| compound | space group | case | functional | result | experimental value |
|---|---|---|---|---|---|
| Ba$_4$In$_2$O | I4$_1$/amd, no. 141 | - | DFT-HSE06 | calculated energy band gap 0.00 eV | - |
| Cu$_{16}$GaAl$_{15}$Se$_{16}$S$_{16}$(20$\bar{3}$) surface | C2, no. 5 | - | DFT-r2SCAN | E$_{surf}$ 0.54 J/m^2 | - |
| SrRhTeO$_6$ | P312, no. 149 | - | DFT-HSE06 | calculated energy band gap 1.80 eV | - |
| BiSc$_3$(BO$_3$)$_4$ | R32, no. 155 | - | r2SCAN+rVV10 | volume 10.9 Å^3/atom | - |
| calcium stannate | Pnma, no. 62 | - | r2SCAN+U | volume 12.4 Å^3/atom | volume = 12.42 Å³/atom (diffraction) |
| Ag$_2$ZrF$_7$ | Cmcm, no. 63 | - | r2SCAN+rVV10 | density 4.93 g/cm3; energy relative to competing phases 131 meV atom⁻¹; cohesive energy of the solid 4.42 eV/atom | - |
| PtSi$_3$P$_2$ | P1, no. 1 | - | r2SCAN+rVV10 | density 5.55 g/cm3; energy relative to competing phases -59 meV atom⁻¹; cohesive energy of the solid 5.07 eV/atom | - |
| Lu$_2$ZrO$_5$ | P$\bar{1}$, no. 2 | - | DFT-r2SCAN | formation energy per atom -3.78 eV/atom | - |
| AgMg$_2$AlTe$_4$ | I$\bar{4}$2m, no. 121 | - | DFT-r2SCAN | formation energy per atom -0.74 eV/atom | - |
| MgZn2Se3 | Imm2 | - | DFT-HSE06 | calculated smallest direct gap 2.72 eV; calculated fundamental gap including spin–orbit effects 2.58 eV; density 4.48 g/cm3; energy relative to competing phases 11 meV atom⁻¹ | - |
| PrCdAsO | P4/nmm, no. 129 | - | HSE06+D3 | formation energy per atom -1.86 eV/atom | - |
| double perovskite strontium gadolinium tantalate(001) surface | - | - | DFT-r2SCAN | E$_{surf}$ 1.16 J/m^2 | - |
| Ga$_2$Si$_2$O$_7$(100) surface | P2$_1$/c, no. 14 | - | HSE06, as a correction to r2SCAN+rVV10 | IP (HSE06) 9.94 eV; E$_{vac}$ − E$_C$ (HSE06) 4.05 eV | - |
| Nd$_3$TiSb$_5$(21$\bar{3}$0) surface | P6$_3$/mcm, no. 193 | - | DFT-r2SCAN | E$_{surf}$ 0.65 J/m^2 | - |
| Li4MnW3O12 | P1 | - | r2SCAN+U | volume 10.5 Å^3/atom | - |
| Sm$_3$Au$_3$Sb$_4$ | I$\bar{4}$3d, no. 220 | - | r2SCAN+rVV10 | volume 24.7 Å^3/atom | - |
| MgGaAl | Pnma | - | DFT-r2SCAN | density 3.66 g/cm3; energy relative to competing phases -4 meV atom⁻¹; cohesive energy of the solid 2.83 eV/atom; electronic density of states at the Fermi level N(E$_F$) 0.28 per eV per atom | - |
| Ba$_{24}$Cr$_7$O$_{44}$(SeO$_4$) | Cm, no. 8 | - | DFT-r2SCAN | formation energy per atom -2.58 eV/atom | - |
| ScAl2 | Cmmm | (010) surface | DFT-r2SCAN | E$_{surf}$ 1.17 J/m^2 | - |
| Er$_5$Tl$_3$(111) surface | I4/mcm, no. 140 | - | r2SCAN+rVV10 | E$_{surf}$ 1.39 J/m^2 | - |
| TiNiGe | Pnma, no. 62 | - | DFT-r2SCAN | formation energy per atom -0.70 eV/atom | - |
| Li$_3$CaAg$_2$ | C2/m, no. 12 | - | DFT-r2SCAN | density 3.78 g/cm3; energy relative to competing phases 13 meV atom⁻¹; cohesive energy of the solid 2.26 eV/atom; electronic density of states at the Fermi level N(E$_F$) 0.40 per eV per atom | - |
| AgMg2AlSe4 | I-42m | - | G0W0 with spin-orbit coupling | calculated energy band gap 3.43 eV | - |
| manganese orthovanadate(110) surface | Cmce, no. 64 | - | r2SCAN+U+rVV10 | E$_{surf}$ 1.00 J/m^2 | - |